Simulation summary

MgHgTe2 (R3m) / GW (G0W0 from PBEsol) / calculated band gap: 0.75 eV
Tl2MnSr2O6 (I4/mmm, #139) / PBE+U / volume: 15.0 Å³/atom
SnCu2Ag (Pm, #6) / PET-MAD-S 1.6 (machine-learned potential) / formation energy: 0.08 eV/atom
ScAlO3 (P3m1, #156) / MACE-MPA-0 (machine-learned potential) / bulk modulus: 87 GPa [measured: ScAlO3 (orthorhombic perovskite, Pnma): bulk modulus 218 GPa (298 K)]
SiGe2N4 (P21/m, #11), (001) in-plane biaxial strain of +1% / LDA / calculated smallest direct gap: 2.884 eV
Cu2Pd5 (C2/m, #12), strained +1.8% in shear between [100] and [010] / PBEsol / density of states within about 0.2 eV of the Fermi level: 1.252 states/eV per atom
LuSbN2F2 (P-4m2, #115) / PBE / electron effective mass: 0.26 m_e
Ni3Pt3Fe2 (P4mm, #99), +1.5% equibiaxial strain in (001), other strain components zero / MACE-MPA-0 (machine-learned potential) / energy relative to the unstrained cell: 8.760 meV/atom / mean in-plane stress, positive in tension: 6.794 GPa
Ni (Im-3m) / PBE / density of states within about 0.2 eV of the Fermi level: 2.040 states/eV per atom / mean Fermi velocity: 2.672 10⁵ m/s
SrBaTi2O6 (Fm-3m) / MACE-MPA-0 (machine-learned potential) / volume: 12.7 Å³/atom
Al2MgO4 spinel, (001) in-plane biaxial strain of -0.5% / PBEsol / density: 3.564 g/cm³ / mean distance to the nearest neighbour: 1.921 Å / shortest distance from Al to its first shell of neighbours: 1.918 Å / longest distance from Al to its first shell of neighbours: 1.927 Å / strain normal to the (001) plane: 0.572 % [measured: unstrained Al2MgO4 (spinel, Fd-3m): density 3.6 g/cm³ (298 K)]
Mn2GdSb2 (P-3m1, #164) / PBE / formation energy: -0.23 eV/atom
Al2AgCuSc4 (P4/mmm, #123), (001) in-plane biaxial strain of +2% / LDA / lattice constant a: 4.758 Å / lattice constant c: 6.480 Å / density: 4.587 g/cm³ / mean distance to the nearest neighbour: 2.864 Å / shortest distance from Ag to its first shell of neighbours: 2.907 Å / longest distance from Ag to its first shell of neighbours: 2.907 Å
B4N3Sb (Pmm2, #25) / PBE+D4 / density of states within about 0.2 eV of the Fermi level: 0.315 states/eV per atom
vacancy-ordered double perovskite Cs2SnCl6 (Fm-3m), -3% biaxial strain in the (001) plane, other dimensions held / HSE06@PBE / calculated band gap: 3.80 eV [measured: unstrained Cs2SnCl6 (Fm-3m): optical gap 4.89 eV (powder, diffuse reflectance)]
In5BN4P2 (P3m1, #156), (0001) in-plane biaxial strain of +1% / TPSS / calculated band gap: 0.00 eV